Simulation summary

We ran DFT-r2SCAN on InMg [I4_1/a] and found that its density is 4.83 g/cm³, its cohesive energy is 2.15 eV/atom and its states at Fermi level is 0.326 per eV per atom.

We ran DFT-r2SCAN on γ-Ge3N4 [Fd-3m] and found that its density is 6.56 g/cm³, its energy above competing phases is 108 meV/atom and its cohesive energy is 4.46 eV/atom. In the lab, it shows a density of 6.57 g/cm³ (γ, spinel).

When Co3Ni4Ge [R-3m] is calculated with DFT-r2SCAN, the magnetic moment is 0.89 μB per atom.

We ran r2SCAN+U on V2ZrO5 [Cc] and found that its shear modulus is 75 GPa and its Young's modulus is 199 GPa.

We ran DFT-r2SCAN on Sr2Lu2O5 [Pbam] (no spin) and found that its density is 7.49 g/cm³ and its cohesive energy is 6.38 eV/atom.

We ran r2SCAN+rVV10 on K4HgP2 [R-3m] and found that its volume is 34.9 Å³ per atom. In experiments on it, the volume is 35.78 Å³/atom (diffraction).

When VTiN2 [P4/mmm] is calculated with DFT-r2SCAN, the largest atomic moment is 1.44 μB, the magnetisation is 0.00 T, the size of the spin polarisation at Fermi level is 0.00 % and the lead of parallel spins over the best other order is -195 meV per magnetic atom.

When Fe3SbO6 [P-3] is calculated with r2SCAN+U+rVV10, the bulk modulus is 33 GPa.